Calculated properties

According to PBEsol, 36H-SiC (P3m1) (+3% uniaxial strain along [0001]) has a volume of 10.6 Å³/atom. In experiments on unstrained SiC (P3m1), the volume is 10.33 Å³/atom (diffraction).

According to WC, BCu2InTe4 (I-4) has a reciprocal of the direction-averaged inverse hole effective mass of 0.148 m0.

At the r2SCAN+D3(BJ) level, Hf<sub>4</sub>SnS<sub>9</sub>Se (P3m1) (at p = 2 GPa) shows a reciprocal of the direction-averaged inverse hole effective mass of 0.330 m0.

At the MS1 level, MgLa<sub>2</sub>CrO<sub>6</sub> (R-3) shows a total magnetic moment per atom of 0.20 μ_B/atom.

At the HSE06+BSE level, Mg<sub>2</sub>ZrTiO<sub>6</sub> (R3) (biaxially strained by +1% in the (11-20) plane) shows a binding energy E<sub>b</sub> of the lowest-energy direct exciton of 1.090 eV, an energy of the first bright exciton of 4.449 eV, a strong-absorption onset (α = 10 μm⁻¹) of 4.418 eV, an optical reflectivity at a wavelength of 589 nm of 14.24 % and an index of refraction at 589 nm of 2.212.

According to rSCAN, SiGe<sub>7</sub> (P-4m2) (uniaxial strain ∥ [001]: +1.5%) has a volume of 22.7 Å³/atom.

At the PET-OMat-S (machine-learned potential) level, HfNbCGe (P-3m1) (biaxially strained by +1.2% in the (11-20) plane) shows a volume of 15.5 Å³/atom.

According to PET-OMat-S (machine-learned potential), PdCoNi<sub>2</sub>Ge<sub>2</sub> (P-6m2) has a C<sub>11</sub> of 199.3 GPa, a C<sub>12</sub> of 248.5 GPa, a C<sub>13</sub> of 98.81 GPa, a C<sub>33</sub> of 253.7 GPa and a C<sub>44</sub> of 20.81 GPa.

At the PBEsol+DMFT level, FeV<sub>2</sub>S<sub>6</sub> (C2/m) shows a calculated energy gap of 0.00 eV.

At the r2SCAN level, Ti<sub>5</sub>Li<sub>3</sub> (P4/mmm) shows a C<sub>33</sub> of 66.70 GPa, a C<sub>44</sub> of 15.86 GPa, a ν (Hill average) of 0.385, a longitudinal wave speed c<sub>L</sub> in a polycrystal of 4.613 km s⁻¹, a v<sub>t</sub> (polycrystal) of 1.998 km s⁻¹ and a Θ<sub>D</sub> (elastic) of 255.5 K.

At the PBEsol+DMFT level, V<sub>2</sub>FeNi<sub>5</sub> (Cmmm) shows a largest lasting magnetic moment of any d shell in the paramagnetic regime of 1.027 μ_B, a largest instantaneous d-electron local moment of 2.013 μ_B and a quasiparticle mass enhancement 1/Z of 1.783.

According to optB88-vdW, δ-NbNi<sub>3</sub> (uniaxial strain ∥ [100]: -3%) has a near-Fermi-level density of states (DOS, window half-width ≈ 0.2 eV) of 0.659 states/eV per atom, a strain-induced change in total energy of 9.759 meV/atom and an axial stress under uniaxial loading (tensile positive) of -8.306 GPa.

According to PBEsol, SrNiPtSn<sub>2</sub> (P4/nmm) has a near-Fermi-level density of states (DOS, window half-width ≈ 0.2 eV) of 0.554 states/eV per atom.

At the r2SCAN level, Y<sub>3</sub>ScO<sub>6</sub> (R3) (uniaxial strain ∥ [0001]: +0.8%) shows a strain-induced change in total energy of 0.408 meV/atom and an axial stress under uniaxial loading (tensile positive) of 1.186 GPa.

At the PBEsol level, HfSn<sub>2</sub>SiO<sub>8</sub> (Pmmn) shows a calculated energy gap of 1.88 eV.

According to HSE06, Ti3Nb3CN5 (P3m1) (on the lattice of Ti3Cr3CN5) has a calculated energy gap of 0.00 eV.